Simulation summary

Q: What does DFT-PBEsol give for Zr3Ni2Cu (P4/mmm)?
A: The calculated energy band gap is 0.0 eV.

Task: estimate the DFT (r2SCAN) result for GeO4W (P4/mmm, #123) (at a pressure of 3 GPa).
Answer: cell length a 3.415 Å, length of lattice vector c 4.893 Å, calculated density 9.327 g/cm³, mean NN distance 2.093 Å, shortest W–neighbor distance in the first coordination shell 2.089 Å and distance from tungsten to the furthest atom in its first coordination sphere 2.089 Å

Q: What does BEEF-vdW give for gamma′-Ni3Ti?
A: The average volume per atom is 12 A^3/atom.
Experimentally, Ni3Ti (P63/mmc) has a volume of 11.67 Å³/atom (diffraction).

Q: What does hybrid DFT (HSE06) give for AsC2GaV4 (P-6m2, #187)?
A: The K0 is 208 GPa.

Task: estimate the DFT-PBEsol result for Au2Mo3V (P1, #1).
Answer: ΔHf 0.1 eV per atom

Task: estimate the PET-OMAD-S (machine-learned potential) result for Sr2Mg2SiGe (P21/m).
Answer: ΔHf -0.5 eV per atom

Task: estimate the MS0 result for Ba2MgSe2F2 (P-4m2).
Answer: average volume per atom 25 A^3/atom

Task: estimate the DFT-PBEsol result for Co2GePtSi (Amm2, #38) (at a pressure of 6 GPa).
Answer: average volume per atom 13 A^3/atom

Task: estimate the PBE0-1/3 result for F12HfPb2Zr (C222, #21).
Answer: calculated energy band gap 8.0 eV

Q: What does r2SCAN+D3(BJ) give for Nb3VS8 (P-6m2)?
A: The elastic stiffness coefficient c13 is 10.48 GPa, the elastic stiffness coefficient c33 is 48.60 GPa, the elastic stiffness coefficient c44 is 13.35 GPa, the largest local spin magnetic moment μ_spin is 1.072 Bohr magnetons and the Poisson's ratio (Voigt–Reuss–Hill average) is 0.248.

Q: What does SevenNet-0 (machine-learned potential) give for Cd2InBiO6 (R3)?
A: The elastic stiffness coefficient c44 is 44.63 GPa, the Poisson's ratio (Voigt–Reuss–Hill average) is 0.338, the longitudinal sound speed in the polycrystalline material is 4.927 km s⁻¹, the polycrystalline transverse sound velocity is 2.439 km s⁻¹ and the ΘD (elastic) is 337.9 K.

Q: What does DFT (LDA) give for CClN (I4mm) (at 3 GPa)?
A: The average volume per atom is 17 A^3/atom.
Measurements on CClN (Pmmn) at ambient pressure find a volume of 21.63 Å³/atom (diffraction).